Calculated properties

DFT-PBEsol run on Mg2ZnCo2O5 in Imm2, orthorhombic finished: formation energy from the elements = -1.55 eV per atom
vdW-DF3-opt2 run on Mg4Cu4As3P in I4mm, tetragonal finished: formation energy from the elements = -0.36 eV per atom
RPA@PBEsol run on Sc2Mn3Fe in R-3m, rhombohedral (remark: doubtful: it includes the strain energy of another functional's geometry) finished: formation energy from the elements = -0.14 eV per atom
PET-OMat-S+D3(BJ) (machine-learned potential) run on N4I3BrCl4 in P-1, triclinic finished: formation energy from the elements = -0.39 eV per atom
DFT-r2SCAN run on CsK2P in Fm-3m, cubic finished: formation energy from the elements = -0.32 eV per atom
DFT-PBEsol run on MgCd3SeTe2S in Pm, monoclinic finished: formation energy from the elements = -0.58 eV per atom
DFT-HSE06 run on Sr6Bi3IBr2 in C2/m, monoclinic finished: formation energy from the elements = -1.49 eV per atom
SevenNet-0 (machine-learned potential) run on Cu2TlBSe4 in I-4, tetragonal finished: formation energy from the elements = -0.17 eV per atom
DFT-r2SCAN run on ScAu2NiB in P4/mmm, tetragonal finished: formation energy from the elements = -0.17 eV per atom
DFT-PBEsol run on SrRuZnH6 in R3m, rhombohedral finished: formation energy from the elements = -0.32 eV per atom
SCAN run on CdSbP in I212121, orthorhombic (remark: doubtful: it includes the strain energy of another functional's geometry) finished: formation energy from the elements = -0.02 eV per atom
AM05 run on W2ZnSe4 in Fd-3m, cubic (remark: doubtful: it includes the strain energy of another functional's geometry) finished: formation energy from the elements = 0.02 eV per atom
DFT-r2SCAN run on Rb2SrOsO6 in Fm-3m finished: formation energy from the elements = -1.82 eV per atom
PBEsol+SOC run on Hf3Ge3N8 in R-3m, rhombohedral (remark: doubtful: it includes the strain energy of another functional's geometry) finished: formation energy from the elements = -0.77 eV per atom
r²SCAN+SOC run on Ti6InGa in P-6m2, hexagonal finished: formation energy from the elements = -0.26 eV per atom
rMS-RPBEl run on Sr2SbSnAs in P21/m, monoclinic (remark: doubtful: it includes the strain energy of another functional's geometry) finished: formation energy from the elements = -0.79 eV per atom
PET-MAD-S 1.6 (machine-learned potential) run on Rb2AcYTe2S2 in P2/m finished: formation energy from the elements = -1.89 eV per atom
DFT-HSE06 run on InAl7N5As2P in Pm, monoclinic finished: formation energy from the elements = -0.64 eV per atom
DFT-PBEsol run on MgHg2Zn2S5 in Imm2, orthorhombic finished: formation energy from the elements = -0.68 eV per atom
DFT-HSE06 run on ZnPbSn2Te4 in P2/m, monoclinic finished: formation energy from the elements = -0.28 eV per atom
DFT (LDA) run on MgCd3SeTe3 in Amm2, orthorhombic finished: formation energy from the elements = -0.51 eV per atom
DFT-HSE06 run on Hf3TiC2N2 in Cmmm, orthorhombic (remark: doubtful: it includes the strain energy of another functional's geometry) finished: formation energy from the elements = -1.44 eV per atom
PET-OMat-S (machine-learned potential) run on CrFe4Cu in F-43m, cubic finished: formation energy from the elements = 0.17 eV per atom
r²SCAN+rVV10 run on Sc2YAlO6 in R-3, rhombohedral (remark: doubtful: it includes the strain energy of another functional's geometry) finished: formation energy from the elements = -3.67 eV per atom
RPA@r²SCAN run on V5Fe in Cmmm, orthorhombic finished: formation energy from the elements = -0.11 eV per atom
AM05 run on TaMoSi in Cmcm, orthorhombic (remark: doubtful: it includes the strain energy of another functional's geometry) finished: formation energy from the elements = -0.40 eV per atom
r²SCAN+D3(BJ) run on Sn2ZrSe5Te in Cm, monoclinic finished: formation energy from the elements = -0.72 eV per atom
r²SCAN+SOC run on GeSnS2 in C2/m, monoclinic (remark: doubtful: it includes the strain energy of another functional's geometry) finished: formation energy from the elements = -0.27 eV per atom
DFT-PBEsol run on ZrTi2N3 in P4/nmm, tetragonal finished: formation energy from the elements = -1.86 eV per atom
r²SCAN+SOC run on HfPd in Pmma, orthorhombic (remark: doubtful: it includes the strain energy of another functional's geometry) finished: formation energy from the elements = -0.62 eV per atom [experiment: HfPd (Cmcm): formation enthalpy -134.8 kJ/mol (high-temperature mixing calorimetry at 1400 K)]
r²SCAN+SOC run on Hf3V3C2N4 in P3m1, trigonal (remark: doubtful: it includes the strain energy of another functional's geometry) finished: formation energy from the elements = -1.26 eV per atom
PBEsol+D3 run on MgAgInSi in Cm, monoclinic (remark: doubtful: it includes the strain energy of another functional's geometry) finished: formation energy from the elements = -0.01 eV per atom